DFT results

formula & symmetry & system & functional & remark & result & experimental value \\
\hline
orthorhombic BiNbO4 & - & - & DFT (r2SCAN) & - & depth of the self-trapped hole's level 1.36 eV; hole self-trapping energy 0.33 eV & - \\
Pd5TlAs(111) & #123 & - & DFT (r2SCAN) & - & work function 4.65 eV & - \\
HgZn3S4 & Pmn21 & Na on Zn's site & the study of a defect (r2SCAN, against HSE06's band edges) & - & defect's formation energy in mid-gap, under the growth that favours it 0.67 eV & - \\
Ga2SiSe & #122 & - & r2SCAN+rVV10 & - & shear modulus 38 GPa; Young's modulus 96 GPa & - \\
GdMnO3 & #62 & - & r2SCAN+U+rVV10, without spin-orbit coupling, over all directions & - & mean electron mass 1.43 electron masses & - \\
AgZn2AlSe4 & I-4 & - & r2SCAN+rVV10 & - & shear modulus 23 GPa; Young's modulus 62 GPa & - \\
Ta4NbOs3 & #47 & - & DFT (r2SCAN) & - & net moment 0.00 μB per atom & - \\
Mg2GaSbO6(10-17) & #146 & - & DFT (r2SCAN) & may be polar & surface energy 1.61 J/m² & - \\
ZnSnN2 & #156 & - & HSE06+D3 & - & volume 11.8 Å³ per atom & - \\
Fe2Co3 & #139 & Ni at an interstitial site & DFT (r2SCAN) & - & volume that one added Ni atom takes up 18.5 Å³; change of the cell's net moment with one Ni atom added 1.11 μB & - \\
Ca4N2S(130) & #63 & - & HSE06, as a correction to r2SCAN+rVV10 & - & ionisation energy by HSE06 at the most stable face 3.54 eV; electron affinity by HSE06 1.62 eV & - \\
Ca26Pb(O2)27 & #139 & - & hybrid DFT (HSE06) & - & calculated band gap 4.72 eV & - \\
Gd2Co7B3 & P6/mmm & (0001) surface & DFT (r2SCAN) & - & adsorption energy of H by r2SCAN -0.82 eV; adsorption energy of CH3 by r2SCAN -0.10 eV; adsorption energy of H less that of CH3 by r2SCAN -0.72 eV & - \\
Sr2NbO4 & #64 & - & DFT (r2SCAN) & - & bulk modulus 140 GPa & - \\
Ca2AsI & R-3m & - & hybrid DFT (HSE06) & - & calculated band gap 2.18 eV & - \\
CuAlTeSe & #9 & - & r2SCAN+rVV10 & - & net moment 0.00 μB per atom & - \\
BaLa3Te4 & #166 & - & r2SCAN+rVV10 & - & bulk modulus 52 GPa & - \\
Nb5Ni4P4 & #87 & - & DFT (r2SCAN) & - & volume 13.3 Å³ per atom & - \\
MgTi2O5 & #15 & - & r2SCAN+U & - & energy of formation -3.25 eV per atom & MgTi2O5 (Cmcm): formation enthalpy -2509 kJ/mol (298 K, NIST-JANAF thermochemical tables) \\
TmAlS3 & #40 & - & HSE06+D3 & - & volume 23.5 Å³ per atom & - \\
As2Te2S & R-3m & - & DFT (LDA) & - & density 6.04 g/cm³; energy above competing phases -22 meV/atom & - \\
thortveitite-type In2Si2O7 & - & Zn at an interstitial site & the study of a defect (r2SCAN, against HSE06's band edges, with one trapped carrier's self-interaction removed) & - & defect's formation energy in mid-gap, under the growth that favours it 0.45 eV; interstitial's formation energy in mid-gap, from its element 0.23 eV & - \\
BaZr63 & #229 & NM calculation & DFT (r2SCAN) & - & volume 23.4 Å³ per atom & - \\
η-Ti3Cu3O(111) & - & - & DFT (r2SCAN) & - & adsorption energy of F by r2SCAN -2.908 eV & - \\
Nb3Te2(001) & #139 & - & DFT (r2SCAN) & - & work function 3.87 eV & - \\
Ti2InN & #194 & - & DFT (PBEsol) & - & energy of formation -1.21 eV per atom & - \\
WMoO6 & #38 & - & an optimally tuned hybrid (PBE-based) & - & tuned share of exact exchange at short range 20.4 %; spread of the Wannier function that it's tuned on 1.14 Å² & - \\
CsTlO2 & R-3m & - & hybrid DFT (HSE06) & - & calculated band gap 2.14 eV & - \\
Al2BiP & #122 & Cd at an interstitial site & r2SCAN+rVV10, against HSE06's band edges & - & defect's donor level, below the conduction-band bottom 0.45 eV; defect's deepest level, from the nearer band edge 0.69 eV & - \\
TlIn2GaTe4 & #23 & - & hybrid DFT (HSE06) & - & energy of formation -0.42 eV per atom & - \\
Sc3AlSi2 & #71 & - & DFT (r2SCAN) & - & elongation of the equilibrium shape 1.16; flatness of the equilibrium shape 1.05; mean surface energy of the equilibrium shape 1.326 J/m²; formation energy of a 5 nm particle -0.519 eV per atom; sphericity of the equilibrium shape 0.91 & - \\
BaDyFe4O7 & #1 & Ag at an interstitial site & r2SCAN+U & 4f moments left out & volume that one added Ag atom takes up 18.6 Å³; change of the cell's net moment with one Ag atom added -1 μB & - \\